CaZn4Ge3 in P4/mmm, Ga substituting for Ge (5-fold site), 1 in 12 by r2SCAN meta-GGA → lattice constant a 4.276 Å, lattice constant c 8.123 Å, mean distance from the doped site to its 5 nearest neighbours 2.478 Å, change in volume per atom -0.254 %
MgLa₂FeSe₃S₃ in R3, #146 by MACE-MPA-0 (machine-learned potential) → bulk modulus 54 GPa
LaNiCuSi₂, (100) slab, ~8 Å thick, indexed on the ordered crystal's axes, outermost Cu replaced by Au by HISS+SOC → density of states within about 0.2 eV of the Fermi level 0.393 states/eV per atom
(110)-oriented ScAgZn₂ surface in F4̄3m, #216, 11.3-Å-thick slab by HSE06 hybrid DFT → calculated band gap 0.00 eV
MgAgSe2O6 in C2/m by HSE03 → density of states within about 0.4 eV of the Fermi level 0.189 states/eV per atom
BiSbWO₆ in Cm, #8 by DFT (PBEsol) → formation energy -1.74 eV per atom
Mg₂Sc₂Cu in I4/mmm, #139 by DFT (PBEsol) → elastic constant C33 60.44 GPa, elastic constant C44 53.04 GPa, Poisson's ratio (Hill average) 0.281, longitudinal speed of sound in a polycrystal 5.378 km/s, transverse speed of sound in a polycrystal 2.966 km/s, elastic Debye temperature 361.0 K
(001)-oriented CsAgS₃ surface in C2/c, #15, 10.3-Å-thick slab by HSE06 hybrid DFT → ionization energy 5.18 eV
YFeB in P4/nmm, #129, neutral B vacancy (V_B), vs. pure elements, 24 atoms/cell by DFT (PBEsol) → formation energy 2.40 eV
TaSn₂Pt₂Se₁₀ in P3̄m1, #164, neutral Ta antisite on the Sn site (Ta_Sn), vs. pure elements, 45 atoms/cell by rVV10 → formation energy -1.32 eV
Ir8In in I4/mmm, (110) surface, 11.6 Å film by WC → density of states within about 0.2 eV of the Fermi level 1.234 states/eV per atom
(112̄0)-oriented CsInVCl₆ surface in P312, #149, 6.5-Å-thick slab by r2SCAN meta-GGA (remark: not the ground state) → electron affinity 3.71 eV
HfPd5Cu2 in C2/m, neutral Pd vacancy (next to 4 Hf and 8 Pd), 32-atom cell by HSE06 hybrid DFT → density of states within about 0.4 eV of the Fermi level 0.227 states/eV per atom
(110)-oriented MgHfIr₂ surface in Fm3̄m, #225, 6.7-Å-thick slab by PET-OMat-S (machine-learned potential) → surface energy 1.89 J/m²
Pd7Cu4Ga in P-3m1, Ag substituting for Pd (next to 6 Cu and 8 Pd), 1 in 21 by HSE06 hybrid DFT (remark: doubtful: it includes the strain energy of another functional's geometry) → substitution energy 0.06 eV
zinc telluride in P4/nmm, #129 by rVV10 → volume 28.2 Å³ per atom; vs lab value: ZnTe (F-43m): volume 28.22 Å³/atom (diffraction)
Rb₂Na₃Br₅ in C2/m, #12 by PET-OMat-S (machine-learned potential) → shear modulus (Hill average) 7.53 GPa, Young's modulus (Hill average) 19.25 GPa, Poisson's ratio (Hill average) 0.278, longitudinal speed of sound in a polycrystal 2.807 km/s, transverse speed of sound in a polycrystal 1.556 km/s, elastic Debye temperature 159.1 K
TiNbWN₃ in P6̄, #174, neutral O interstitial (Oᵢ), vs. pure elements, 36 atoms/cell by r2SCAN meta-GGA → formation energy 4.26 eV
Sr₃CoZnO₆ in R3̄c, #167 by r2SCAN meta-GGA → lattice constant a 9.499 Å, lattice constant c 10.81 Å; vs lab value: a = 9.552, c = 10.888 Å (295 K, diffraction)
Pd2ZnIn2 in P4/mbm, (100) surface, 3.4 Å film by PET-OMAD-S (machine-learned potential) → surface energy 1.28 J/m²
Co4Pt3 in I4/mmm, (100) surface, 6.6 Å film by r2SCAN meta-GGA → work function 4.72 eV
(100)-oriented Pb₃SnSe₄ surface in I4/mmm, #139, 9.1-Å-thick slab by r2SCAN meta-GGA → ionization energy 4.27 eV
AgCu₂PS₄ in Pmn2₁, #31, Pd at the Cu position (Pd_Cu), 6.25% Pd-doped by HSE06 hybrid DFT (remark: doubtful) → calculated widest gap near the Fermi level 1.272 eV
(001)-oriented Cr₆Rh₅Pt surface in Immm, #71, 5.6-Å-thick slab by DFT (PBEsol) (remark: doubtful) → mean distance to the nearest neighbour 2.572 Å, distance between the film's outermost nuclei 3.773 Å, shortest distance between two atoms 2.545 Å
Nb3Mo13 in Pm-3m, neutral Nb vacancy, 32-atom cell by DFT (PBEsol) → density of states within about 0.4 eV of the Fermi level 0.657 states/eV per atom
La₂Cu₆Al in P3̄m1, #164 by MS-B86bl → density of states within about 0.4 eV of the Fermi level 0.548 states/eV per atom
Cd₅Zn₂Se₃Te₄ in P1, #1 by DFT (PBEsol) → calculated widest gap near the Fermi level 0.520 eV, calculated gap between filled and empty levels 0.520 eV
(101)-oriented Nb₅AlSn₂ surface in I4/mcm, #140, 11.6-Å-thick slab by DFT (PBEsol) → surface energy 2.06 J/m²
MgZr2N3 in Pnma, Co substituting for Mg, 1 in 8 by r2SCAN meta-GGA → lattice constant a 6.398 Å, lattice constant b 4.529 Å, lattice constant c 9.566 Å, mean distance from the doped site to its 6 nearest neighbours 2.320 Å, change in volume per atom -0.202 %
(100)-oriented CoSn₄ surface in P4/nbm, #125, 12.4-Å-thick slab by r2SCAN+rVV10 → work function 4.26 eV
(112̄0)-oriented Co₃PdNi₂ surface in P6̄m2, #187, 7.6-Å-thick slab by r2SCAN meta-GGA → work function 4.39 eV
(101)-oriented rubidium calcium chloride surface in P4/mbm, #127, 6.5-Å-thick slab by r2SCAN meta-GGA → electron affinity 0.96 eV